{"formula": "MoCrC2", "sg": "P6_3/mmc", "case": "-3% biaxial strain in the (0001) plane", "xc": "GGA-PBEsol", "volume per atom [Å^3/atom]": 8.8}
{"formula": "MoPt2-type VNi2", "case": "-1.5% biaxial strain in the (100) plane, other dimensions held", "xc": "PET-OMAD-S (machine-learned potential)", "strain energy per atom [meV/atom]": 8.463, "average in-plane stress (σ_xx + σ_yy)/2 (tensile > 0) [GPa]": -8.456}
{"formula": "Al4Se3S", "sg": "P3m1", "xc": "SevenNet-l3i5+D3(BJ) (machine-learned potential)", "bulk elastic modulus [GPa]": 31}
{"formula": "PbCl2-type CaF2", "experiment": "CaF2 (Fm-3m): volume = 13.50 Å³/atom (100 K, diffraction)", "xc": "r²SCAN", "volume per atom [Å^3/atom]": 12.3}